DFT results

| formula | symmetry | case | theory | remark | result | measured |
|---|---|---|---|---|---|---|
| KNbO3 | P4mm | -1% uniaxial strain along [001] | SevenNet-l3i5 (machine-learned potential) | without LO-TO splitting | top optical phonon 611 cm-1 | unstrained KNbO3 (orthorhombic perovskite, Amm2): highest zone-centre phonon 602 cm⁻¹ (ceramic, 300 K, Raman scattering) |
| AlSiCN | P3m1 | +3% biaxial strain in (11-20), no Poisson relaxation | r²SCAN | - | energy relative to the unstrained cell 29.74 meV/atom; mean in-plane stress, positive in tension 14.65 GPa | - |
| Ag2SnTe3 | Cmc21 | - | PBEsol | doubtful: the gap is so narrow that the bands may be crossed or inverted | computed band gap 0.0 eV | Ag2SnTe3 (phase not stated): band gap 0.08 eV (electrical) |
| ZnAlPSe | R3m | - | PBEsol | - | static permittivity 10 | - |